Calculated properties

Compound	Space group	Case	Method	Remark	Result	measured
InVNAs	R3m	-	DFT-PBEsol	doubtful	formation enthalpy -0.21 eV atom⁻¹	-
TaScS₂	P6̄m2	-	r2SCAN+SOC	-	theoretical band gap 0.00 eV	-
ordered In₀.₅Al₀.₅P	P3m1	+0.8% biaxial strain in the (0001) plane	HSE06@PBE	-	theoretical band gap 2.23 eV	In0.5Al0.5P (zincblende random alloy, F-43m): smallest direct gap 2.6 eV (film, low-temperature optical absorption)
NaSbN₂	R3̄m	-	DFT (r2SCAN)	-	mass density 5.762 g/cc; mean NN distance 2.242 Å; a-axis length 3.171 Å; cell parameter along the c axis 17.16 Å; mean bond length between the Sb site and its 6 nearest neighbours 2.149 Å	-
Zr₂RuB	P6₃/mmc	-	DFT-PBEsol	-	C33 286.3 GPa; C44 77.09 GPa; Poisson's ratio from the Hill-averaged bulk and shear moduli 0.371; longitudinal wave speed cL in a polycrystal 5.385 km/s; polycrystalline transverse sound velocity 2.437 km/s; Debye temperature from elastic wave velocities 324.9 K	-
B1 YS	-	-	DFT-PBE	-	D(E) averaged from about 0.2 eV below to about 0.2 eV above EF 0.446 states/eV per atom; ⟨vF⟩ 8.977 10⁵ m/s	-
CsCl-type CaCd	-	-	DFT-PBE	-	free-carrier plasma energy averaged over all directions 6.030 eV; orientation-averaged ρλ product 10.90 10⁻¹⁶ Ω m²; Poisson's ratio from the Hill-averaged bulk and shear moduli 0.246; longitudinal wave speed cL in a polycrystal 3.596 km/s; polycrystalline transverse sound velocity 2.086 km/s; Debye temperature from elastic wave velocities 225.8 K	-
TiTaC	P3m1	-	DFT-PBEsol	without LO-TO splitting	highest optical phonon frequency at Γ 645 cm⁻¹	-
ScYAlN3	P3m1	-	DFT-PBEsol	-	theoretical lowest direct bandgap 1.393 eV	-
B₂NP	I4̄2d	-	HSE06@PBE	-	theoretical band gap 3.33 eV	-
AlB2-type TiB2	P6/mmm	-	DFT (r2SCAN)	-	D(E) averaged from about 0.2 eV below to about 0.2 eV above EF 0.126 states/eV per atom	-
3C-GaP	-	+1% biaxial strain in the (001) plane, other dimensions held	DFT (LDA)	-	mh* (harmonic average over directions) 0.186 m_e; E_strain 2.454 meV/atom; average in-plane stress (σxx + σyy)/2 (tensile > 0) 1.927 GPa	unstrained GaP (sphalerite, F-43m): hole mass 0.67 m_e
ordered Ge₀.₅Si₀.₅C	R3m	-	SCAN	-	theoretical lowest direct bandgap 2.375 eV	-
hexagonal La₂O₃	P3̄m1	+1% uniaxial strain along [11-20]	DFT-PBEsol	without LO-TO splitting	highest optical phonon frequency at Γ 439 cm⁻¹	unstrained La2O3 (P-3m1): highest zone-centre phonon 408 cm⁻¹ (single crystal, Raman spectroscopy)
half-Heusler NbCoSb	-	-	PET-OMAD-S (machine-learned potential)	-	average volume per atom 17.1 Å³/atom	-
Mg2GeO4	Fd-3m	-	DFT-PBEsol	-	minimum optical phonon frequency ω_min at the Γ point (imaginary modes negative) 204.2 cm⁻¹; average lattice thermal conductivity at 300 K 31.78 W m-1 K-1; directionally averaged lattice thermal conductivity at 300 K without isotope scattering 33.10 W m-1 K-1	-